Computed values

Q: What does r²SCAN give for CuAuCdZn (space group #129)?
A: The calculated energy band gap is 0.00 eV.

Q: What does HSE06 give for ThPdSn (space group #216)?
A: The calculated energy band gap is 0.54 eV.

Task: estimate the r²SCAN result for Pt6Ge (space group #123) (NM calculation).
Answer: calculated energy band gap 0.00 eV

Q: What does r²SCAN give for Ba2FeRuO6 (space group #160)?
A: The calculated energy band gap is 0.00 eV.

Q: What does GW (G0W0@r²SCAN) give for K2Sc2GeSe5 (space group #160) (start: r²SCAN)?
A: The calculated energy band gap is 2.27 eV.

Task: estimate the HSE06 result for Rb2HgTe (space group #225).
Answer: calculated energy band gap 2.63 eV

Task: estimate the HSE06 result for ordered Mg0.4Cd0.6Te (space group #160).
Answer: calculated energy band gap 1.99 eV
Measurements on Mg0.4Cd0.6Te (alloy, F-43m) find a band gap of 2.35 eV (film, 5 K).

Q: What does HSE06 give for Cs3LaF6 (space group #163)?
A: The calculated energy band gap is 7.73 eV.